Formula & Space group & System & Theory & Remark & Result & experiment \\
\hline
monoclinic In$_{3}$GaSe$_{3}$S & #8 & (100)-plane biaxial strain: -1% & v2-sregTM & - & calculated E$_{g}$^dir 1.176 eV & - \\
cubic VIr & #221 & - & LDA & doubtful & volume 13.5 Å^3/atom & VIr (P4/mmm): volume = 14.00 Å³/atom (diffraction) \\
Sr2AuAsO6 & C2/m & - & MACE-MPA-0 (machine-learned potential) & - & volume 13.8 Å^3/atom & - \\
tetragonal ZrIrCuAl & #129 & - & PET-OMat-S (machine-learned potential) & - & volume 15.9 Å^3/atom & - \\
NbMoS2Se2 & R3m & at 3 GPa & rev-vdW-DF2 & - & volume 18.6 Å^3/atom & - \\
cubic Sc$_{5}$AgS$_{8}$ & #216 & - & SCAN+rVV10 & doubtful: it includes the strain energy of another functional's geometry & ΔH$_{f}$ -2.00 eV atom⁻¹ & - \\
cubic AgW$_{3}$ & #225 & - & PET-OMat-S (machine-learned potential) & - & lowest zone-centre optic mode frequency (negative when imaginary) 93.41 1/cm & - \\
trigonal TiPt$_{2}$S$_{3}$Se$_{3}$ & #156 & - & r2SCAN+D3(BJ) & - & calculated band gap 0.00 eV & - \\
cubic K2TeBr6 & Fm-3m & -3% uniaxial strain along [001], other dimensions held & DD-PBE0 & - & calculated band gap 3.23 eV & unstrained K2TeBr6 (P21/c): optical gap = 2.17 eV (optical) \\
monoclinic LuIBr & #11 & - & rVV10 & - & density ρ 6.738 g/cm³; mean nearest-neighbor separation 2.897 Å; cell parameter a 6.848 Å; lattice parameter b 3.952 Å; lattice parameter c 6.955 Å; lattice parameter β (conventional cell) 90.49 deg & - \\
orthorhombic Cs$_{2}$ZnS$_{2}$ & #72 & with the lattice vectors of Rb$_{2}$ZnS$_{2}$ & PBEsol & - & electron band mass 0.57 m_0 & - \\
monoclinic Fe$_{3}$Co$_{2}$Ni & #12 & at 9 gigapascals & HSE12s & - & DOS near E$_{F}$ (about ±0.2 eV) 0.303 states/eV per atom; spin polarisation in the vicinity of the Fermi level -41.98 %; highest spin moment of any atom 3.253 μB & - \\
tetragonal NpRh$_{2}$Ge$_{2}$ & #139 & +4.5% [001] uniaxial strain, lateral dimensions fixed & PBEsol & - & DOS near E$_{F}$ (about ±0.2 eV) 1.764 states/eV per atom; spin polarisation in the vicinity of the Fermi level 73.37 %; highest spin moment of any atom 3.721 μB; strain energy E$_{s}$ 22.52 meV atom⁻¹; tension-positive uniaxial stress 8.789 GPa & - \\
tetragonal TiCu$_{2}$Zn & #123 & - & PBEsol & - & lowest zone-centre optic mode frequency (negative when imaginary) 140.6 1/cm & - \\
W3Se4 & R-3 & - & PBEsol & - & volume 20.7 Å^3/atom & - \\
monoclinic TiPtAg$_{2}$ & #11 & - & r²SCAN & - & ΔH$_{f}$ -0.35 eV atom⁻¹ & - \\